KBiO$_{2}$ (C2/c, #15), (100) face, film thickness 12.8 Å by HSE06 → γ$_{surf}$ 0.43 J m⁻²
UNCl (P4/nmm, #129) by PBEsol → mean atomic volume 16.9 A^3/atom; vs measured: volume = 17.97 Å³/atom (diffraction)
Ba$_{2}$V$_{3}$O$_{9}$ (P2$_{1}$, #4), La incorporated on the Ba sublattice (10-fold site), substituted fraction x = 1/4 by HSE06 (remark: doubtful: it includes the strain energy of another functional's geometry) → energy of substitution -1.39 eV
NaAcPb2Se3S (No. 44) by PBEsol → calculated bandgap energy 0.92 eV